{"formula": "ZrNb2WN4", "sg": "P3m1", "case": "Hf substituting for Nb (site 1 of 2), 1 in 8", "xc": "r2SCAN meta-GGA", "DOS within ~0.4 eV of EF [states/eV per atom]": 0.302}
{"formula": "manganese diboride", "sg": "C2/m, no. 12", "observed": "MnB2 (P6/mmm): volume = 7.93 Å³/atom (diffraction)", "xc": "SevenNet-l3i5 (machine-learned potential)", "mean atomic volume [Å³ per atom]": 7.6}